Simulation summary

Formula & Space group & Case & Theory & Remark & ω_max(Γ) [cm^-1] & experiment \\
\hline
Ti4Ru & I4/m, tetragonal & - & PET-MAD-S 1.6 (machine-learned potential) & without LO-TO splitting & 280 & - \\
Mg2GeO4 & Imma, orthorhombic & - & hybrid DFT (HSE06) & without LO-TO splitting & 813 & Mg2GeO4 (Fd-3m): highest zone-centre phonon 777 cm⁻¹ (powder, Raman) \\
SrSnHgO2I2 & Cm, monoclinic & - & MACE-MPA-0 (machine-learned potential) & without LO-TO splitting & 445 & - \\
Fe2PtPd & P4/mmm, tetragonal & +1.6% biaxial strain in the (001) plane & EAM (force field) & without LO-TO splitting & 250 & - \\
In3As2Sb & Cmc21, orthorhombic & - & DFT (PBEsol) & without LO-TO splitting & 214 & - \\
BaLaCuO4 & I4mm & +3% biaxial strain in the (001) plane, other dimensions held & MACE-MPA-0 (machine-learned potential) & without LO-TO splitting & 437 & - \\
AlGaV2O8 & C2/m & - & SevenNet-l3i5 (machine-learned potential) & without LO-TO splitting & 914 & - \\
PtSSe & C2/m & - & rVV10 & without LO-TO splitting & 308 & - \\
B1 InN & - & +3% uniaxial strain along [110], other dimensions held & SevenNet-l3i5 (machine-learned potential) & without LO-TO splitting & 276 & InN (F-43m): highest zone-centre phonon 457 cm⁻¹ (film, Raman scattering) \\
LaFeAl4Ge2 & R-3m & - & DFT (PBEsol) & without LO-TO splitting & 333 & - \\
SbSe & P-3m1, trigonal & - & HSE06+D3(BJ) & without LO-TO splitting & 213 & - \\
ZnN6 & C2, monoclinic & -0.8% biaxial strain in the (001) plane & DFT (r2SCAN) & without LO-TO splitting & 2235 & - \\
orthorhombic GdScO3 & - & -3% uniaxial strain along [001], other dimensions held & MACE-MPA-0 (machine-learned potential) & without LO-TO splitting & 656 & unstrained GdScO3 (Pnma): highest zone-centre phonon 669 cm⁻¹ (single crystal, polarized Raman scattering at room temperature) \\
InGaTe3 & Cmc21, orthorhombic & +4.5% uniaxial strain along [100], other dimensions held & PET-MAD-S 1.6+D3(BJ) (machine-learned potential) & without LO-TO splitting & 225 & - \\
SrTi2Pt2 & I4/mmm, tetragonal & - & DFT (PBEsol) & without LO-TO splitting & 286 & - \\
ordered Ga0.4Al0.6N & Imm2, orthorhombic & at 10 GPa & DFT (r2SCAN) & without LO-TO splitting & 828 & - \\
SrMgPt2Al & I-4m2 & on the lattice of CaMgPt2Al & hybrid DFT (HSE06) & without LO-TO splitting & 340 & - \\
AlN & F-43m & +0.75% uniaxial strain along [111] & DFT (PBEsol) & without LO-TO splitting & 649 & AlN (F-43m): highest zone-centre phonon 646 cm⁻¹ (film, infrared spectroscopic ellipsometry) \\
Cd3Zn3S2Te4 & Cm, monoclinic & - & PET-OMAD-S (machine-learned potential) & without LO-TO splitting & 278 & - \\
FeVF6 & Fm-3m & on the lattice of FeNbF6 & DFT (r2SCAN) & doubtful: the cells may be in different spin or electronic states, so their differences needn't come from the stated change; without LO-TO splitting & 345 & - \\
SrRhGa & P4/nmm & -0.75% biaxial strain in the (001) plane & HISS & without LO-TO splitting & 248 & - \\
BC8 Si & - & +3% uniaxial strain along [001], other dimensions held & GFN1-xTB (tight binding) & without LO-TO splitting & 364 & unstrained Si (Fd-3m): highest zone-centre phonon 520 cm⁻¹ (Raman scattering) \\
HfZrCo4 & F-43m & - & DFT (PBEsol) & without LO-TO splitting & 321 & - \\
W2ZnO4 & Fd-3m & -2.25% biaxial strain in the (111) plane, other dimensions held & DFT (PBEsol) & without LO-TO splitting & 816 & - \\